DFT results

| formula | symmetry | system | functional | result | measured |
|---|---|---|---|---|---|
| TiNb3C2Ge2 | No. 156 | - | r2SCAN+SOC | ΔH_f -0.69 eV/atom | - |
| MgGeP2 | I-42d | +3% biaxial strain in the (001) plane | LDA | directionally averaged hole effective mass (harmonic mean) 0.239 mₑ | - |
| ordered Mg0.25Zn0.75HfN2 | No. 5 | - | PBEsol | ΔH_f -1.11 eV/atom | - |
| MnSO4 | No. 63 | -3.6% biaxial strain in the (001) plane | PBEsol+U | maximum local spin moment 4.699 μB | unstrained MnSO4 (Cmcm): ordered moment = 4.8 μB (for Mn, 4.2 K, neutron powder diffraction) |